First-principles data

Task: estimate the DFT (r2SCAN) result for Ti₄Ni₃Pt₃ in Amm2 (1:1 superlattice).
Answer: volumetric mass density 11.08 g/cm³, mean NN distance 2.534 Å, length of lattice vector a 4.426 Å, length of lattice vector b 13.88 Å, unit cell dimension c 4.649 Å and mean Pt–neighbor distance (12 nearest neighbors) 2.727 Å

Q: What does mBEEF give for ZnSnAsP in I2₁2₁2₁ (1:1 superlattice)?
A: The computed energy gap is 0.75 eV.

Task: estimate the DFT (r2SCAN) result for W₂IrRh in Pmma (2:2 superlattice).
Answer: volumetric mass density 18.56 g/cm³, mean NN distance 2.714 Å, length of lattice vector a 4.457 Å, length of lattice vector b 11.04 Å, unit cell dimension c 4.822 Å and mean Ir–neighbor distance (12 nearest neighbors) 2.762 Å

Task: estimate the DFT (r2SCAN) result for Ag₂Zn₂InGa in Pm.
Answer: electronic density of states near the Fermi level (within about 0.4 eV) 0.286 states/eV per atom

Task: estimate the RS-DDH result for Mg₂STe in I4̄2d.
Answer: computed energy gap 3.69 eV

Q: What does hybrid DFT (HSE06) give for NbRuCoAl in F4̄3m (remark: doubtful: it includes the strain energy of another functional's geometry)?
A: The ΔH_f is -0.69 eV/atom.

Task: estimate the AM05 result for Co₄CuAg in P4/mmm (1:1 superlattice).
Answer: net magnetization 1.02 Bohr magnetons per atom

Task: estimate the SCAN result for Nb₂V₂PdIn in Cmmm (1:1 superlattice).
Answer: electronic density of states near the Fermi level (within about 0.4 eV) 0.788 states/eV per atom

Task: estimate the rSCAN result for Fe₂PtPdSiGe in P4mm (1:1 superlattice) (remark: doubtful: it includes the strain energy of another functional's geometry).
Answer: ΔH_f -0.26 eV/atom

Task: estimate the DFT (PBEsol) result for CrCu₃ in Pm3̄m (remark: not the ground state; doubtful).
Answer: net magnetization 0.00 Bohr magnetons per atom

Q: What does RPA@r2SCAN give for NaAgCdSe₂ in P3m1?
A: The ΔH_f is -0.74 eV/atom.

Task: estimate the hybrid DFT (HSE06) result for CuHg2BSe2S2 in P-4 (2 + 2 superlattice).
Answer: median energy of optical excitations 4.410 eV

Q: What does SOGGA give for cesium cadmium bromide in P6₃/mmc?
A: The average volume per atom is 33.4 A^3/atom.
Measurements on CsCdBr3 (P63mc) find a volume of 34.87 Å³/atom (293 K, diffraction).

Q: What does AM05 give for CsKTlGaPb₂ in Pmm2 (1:1 superlattice)?
A: The electronic density of states near the Fermi level (within about 0.4 eV) is 0.359 states/eV per atom.

Task: estimate the DFT (PBEsol) result for MoWSiGe₃ in Amm2 (1:1 superlattice).
Answer: electronic density of states near the Fermi level (within about 0.4 eV) 0.231 states/eV per atom, isotropic shear modulus μ (Hill approximation) 159.6 GPa, VRH-averaged elastic modulus E 376.3 GPa, Γ-point frequency of the computational cell's topmost phonon branch 347.6 cm⁻¹, Poisson's ratio from the Hill-averaged bulk and shear moduli 0.179 and speed of sound (longitudinal, polycrystalline) 6.372 km/s

Q: What does SevenNet-l3i5 (machine-learned potential) give for purple plague (AuAl₂) in Fm3̄m?
A: The speed of sound (longitudinal, polycrystalline) is 4.179 km/s, the transverse elastic wave velocity in the polycrystal is 1.674 km/s and the θ_D from the mean sound velocity is 213.2 K.
Experiment gives it a Debye temperature of 297 K (CaF2 type, calorimetric, from 1.4-4.2 K heat capacity, low-temperature calorimetry).

Q: What does DFT (PBEsol) give for Ca2Eu2As2O in Cmm2 (2 + 2 superlattice)?
A: The net magnetization is 2.00 Bohr magnetons per atom.

Task: estimate the DFT (r2SCAN) result for MgCdTeSe in P4mm (4:4 superlattice).
Answer: average volume per atom 24.8 A^3/atom

Task: estimate the DFT (PBEsol) result for Sc₄SnGeS₂ in P2/m (1:1 superlattice).
Answer: volumetric mass density 4.690 g/cm³, mean NN distance 2.603 Å, length of lattice vector a 6.179 Å, length of lattice vector b 3.573 Å, unit cell dimension c 7.294 Å and β (conventional cell) 106.9 degrees

Q: What does MS1 give for Fe₂CoPdNi₄ in P4/mmm (1:1 superlattice)?
A: The average volume per atom is 11.4 A^3/atom.

Q: What does HSE12s give for Sc4AuCuAgCd in R-3m (2 + 2 superlattice)?
A: The computed energy gap is 0.00 eV.

Q: What does rev-vdW-DF2 give for CdHgO₂ in Pmma (1:1 superlattice)?
A: The average volume per atom is 14.2 A^3/atom.
Experiment gives CdHgO2 (C2/m) a volume of 15.04 Å³/atom (diffraction).

Task: estimate the v2-sregTM result for TiAg in Pmma.
Answer: net magnetization 0.58 Bohr magnetons per atom

Task: estimate the PET-OMat-S (machine-learned potential) result for MnCoPtGa in F4̄3m.
Answer: ΔH_f -0.38 eV/atom

Q: What does vdW-DF2 give for a 2D form of SnGeTe₂ (double layer, no relative rotation, tin above deeper-lying tellurium) (remark: doubtful)?
A: The work function Φ is 4.92 eV.

Q: What does hybrid DFT (HSE06) give for Na2SrCaSb2 in P-4m2 (4 + 4 superlattice)?
A: The hole eff. mass (directional harmonic avg.) is 3.238 m_0.

Q: What does DFT (PBEsol) give for Pt₃Rh₃Mg₄In₂ in Pmma (2:2 superlattice)?
A: The electronic density of states near the Fermi level (within about 0.4 eV) is 0.285 states/eV per atom, the isotropic shear modulus μ (Hill approximation) is 62.68 GPa, the VRH-averaged elastic modulus E is 164.0 GPa, the Poisson's ratio from the Hill-averaged bulk and shear moduli is 0.308, the speed of sound (longitudinal, polycrystalline) is 4.562 km/s and the transverse elastic wave velocity in the polycrystal is 2.402 km/s.

Task: estimate the DFT (PBEsol) result for CoRuCuAl₂ in Pmn2₁ (2:2 superlattice).
Answer: net magnetization 0.03 Bohr magnetons per atom

Q: What does PET-OMat-S (machine-learned potential) give for ScInTeSe in Pm (1:1 superlattice)?
A: The average volume per atom is 28.7 A^3/atom.

Task: estimate the PET-MAD-S 1.6 (machine-learned potential) result for Ba₂Au₂GaSn in P2₁/c (2:2 superlattice).
Answer: ΔH_f -0.72 eV/atom

Task: estimate the DFT (r2SCAN) result for RbZnAs in P6₃/mmc.
Answer: single-crystal elastic constant C33 50.33 GPa, single-crystal elastic constant C44 15.91 GPa, Γ-point frequency of the computational cell's topmost phonon branch 236.6 cm⁻¹, Poisson's ratio from the Hill-averaged bulk and shear moduli 0.215, speed of sound (longitudinal, polycrystalline) 3.949 km/s and transverse elastic wave velocity in the polycrystal 2.380 km/s

Q: What does PET-OMat-S (machine-learned potential) give for C15 TiCr₂?
A: The isotropic shear modulus μ (Hill approximation) is 61.56 GPa, the VRH-averaged elastic modulus E is 166.9 GPa, the single-crystal elastic constant C11 is 263.9 GPa, the single-crystal elastic constant C12 is 157.9 GPa, the single-crystal elastic constant C44 is 68.04 GPa and the Poisson's ratio from the Hill-averaged bulk and shear moduli is 0.356.